Q: What does DFT (PBE) give for zinc-blende gallium(III) arsenide in F-43m?
A: The theoretical smallest valence-to-conduction band gap at the same k-point is 0.152 eV.
As measured, GaAs (F-43m) has a band gap of 1.35 eV (cubic).

Task: estimate the MACE-MPA-0+D3(BJ) (machine-learned potential) result for cuprite (copper(I) oxide) (+1.5% uniaxial strain along [111]) (remark: without LO-TO splitting).
Answer: ω_max(Γ) 636 cm-1
In experiments on unstrained Cu2O (cuprite, Pn-3m), the highest zone-centre phonon is 605 cm⁻¹ (single crystal, infrared reflectance with Kramers-Kronig transformation).

Q: What does SCAN give for cubic Pb2AlBiO6 in Fm-3m (at 6 GPa)?
A: The atomic volume is 12.3 Å^3/atom.

Task: estimate the DFT-LDA result for a sheet of ZnSiSe3 (remark: doubtful).
Answer: work function 5.15 eV